First-principles data

Crystal & Space group & Case & Theory & Remark & Result & lab value \\
\hline
Ni$_{5}$Ag$_{3}$In$_{4}$ & P3m1, #156 & uniaxially strained by +1.5% along [11-20] & r²SCAN & - & N(E) within ~0.4 eV of E$_{F}$ 0.580 states/eV per atom; uniaxial stress σ (positive in tension) 0.335 GPa & - \\
TaNb$_{2}$MoCo$_{8}$ & P3m1, #156 & pressurized to 5 GPa & GGA-PBEsol & - & volume per atom 12 Å3/atom & - \\
Ta$_{2}$Nb$_{2}$C$_{5}$ & Cm, #8 & (001) in-plane biaxial strain of +1.2% & PET-OMat-S (machine-learned potential) & - & volume per atom 12 Å3/atom & - \\
potassium trisulfide & Cmc2$_{1}$, #36 & uniaxially strained by +1.6% along [100] & GGA-PBEsol & - & frequency of the lowest Γ-point optical mode (negative values denote imaginary frequencies) 62.15 cm-1; average electronic part of the relative permittivity 4.331; long-wavelength index of refraction (isotropic average) 2.081 & - \\
NaAu$_{3}$HfTe$_{4}$ & P-43m, #215 & (001) in-plane biaxial strain of +1.2% & HSE & - & m$_{e}$* 0.17 m₀ & - \\
C$_{12}$H$_{36}$Br$_{2}$P$_{4}$Tc & I-42m, #121 & - & rev-vdW-DF2 & - & N(E) within ~0.4 eV of E$_{F}$ 0.060 states/eV per atom; spin polarization ratio near the Fermi energy -69.44 %; largest single-site spin moment (m$_{max}$) 0.785 μ_B & - \\
Zn3Al3Si2TaO14 & P321 & - & r²SCAN+rVV10 & doubtful: it includes the strain energy of another functional's geometry & formation energy per atom -2.7 eV per atom & - \\
Mn2GeBr6 & C2/m & - & rVV10 & - & frequency of the lowest Γ-point optical mode (negative values denote imaginary frequencies) 40.26 cm-1 & - \\
Ir$_{4}$ZnGa$_{3}$ & R-3m, #166 & - & PET-OMat-S (machine-learned potential) & - & G$_{VRH}$ 88.31 GPa; Hill-averaged Young's modulus 232.8 GPa; elastic constant C$_{11}$ 328.9 GPa; elastic constant C$_{12}$ 154.9 GPa; elastic constant C$_{13}$ 155.5 GPa; elastic constant C$_{33}$ 327.6 GPa & - \\
Au$_{2}$CdGeS$_{4}$ & Pmn2$_{1}$, #31 & (100) in-plane biaxial strain of +1.6% & WC & - & calculated direct band gap 1.347 eV & - \\
C7H9NO2S & P1 & at 1 GPa & r²SCAN+D3(BJ) & doubtful: the cell isn't fully relaxed & calculated direct band gap 4.265 eV & - \\
CrPO4 & Cmcm & at 15 GPa & r²SCAN & - & volume per atom 9 Å3/atom & CrPO4 (Imma) at ambient pressure: volume 11.74 Å³/atom (diffraction) \\
AuHSe & P-1, #2 & - & rev-vdW-DF2 & - & formation energy per atom 0.1 eV per atom & - \\
TiV2CrC4 & R3m & +1.5% biaxial strain in the (0001) plane, other dimensions held & r²SCAN & - & ⟨d$_{NN}$⟩ 2.092 angstrom; minimum first-shell distance around Ti 2.145 angstrom; longest Ti bond length in the first coordination shell 2.154 angstrom & - \\
HfVPt$_{2}$Se$_{8}$ & P2/m, #10 & ferromagnetic & r²SCAN+D3(BJ)-ATM & - & magnetization M 0.1 μB per atom & - \\
fluorite-type PtSn$_{2}$ & - & +1.5% biaxial strain parallel to (111), zero out-of-plane strain & r²SCAN+SOC & - & N(E) within ~0.2 eV of E$_{F}$ 0.333 states/eV per atom; average Fermi velocity 8.489 10⁵ m/s; strain energy E$_{s}$ 7.081 meV per atom; average of the two in-plane principal stresses (tension taken as positive) 3.237 GPa & - \\
Co$_{2}$AgNi & P4/mmm, #123 & - & r²SCAN & - & magnetization M 1.1 μB per atom & - \\
Sn$_{4}$SO$_{7}$ & R3, #146 & shear strain of +1.5% between the [0001] and [1-100] directions & r²SCAN & - & calculated E$_{g}$ 0.7 eV & - \\
SrCaNb2O6 & Pmn21 & - & LAK & - & N(E) within ~0.4 eV of E$_{F}$ 0.306 states/eV per atom & - \\
TaW2Co & Fm-3m & - & GGA-PBEsol & not the ground state & frequency of the lowest Γ-point optical mode (negative values denote imaginary frequencies) 123.5 cm-1 & - \\
B-tantalum pentoxide & - & uniaxially strained by -4.5% along [100] & HSE & - & volume per atom 12 Å3/atom & unstrained Ta2O5 (Pmmm): volume 12.73 Å³/atom (diffraction) \\
strontium orthostannate & P2$_{1}$/c, #14 & +1.6% strain along [010], no Poisson relaxation & r²SCAN & doubtful & orientationally averaged effective hole mass (harmonic average) 3.708 m₀ & - \\
Cs$_{2}$TiF$_{2}$Cl$_{4}$ & C2/m, #12 & - & HSE & - & calculated direct band gap 3.591 eV; median optical transition energy E$_{med}$ 10.91 eV & - \\
Ba2SiO2S2 & P21/m & - & GGA-PBEsol & - & formation energy per atom -2.4 eV per atom & - \\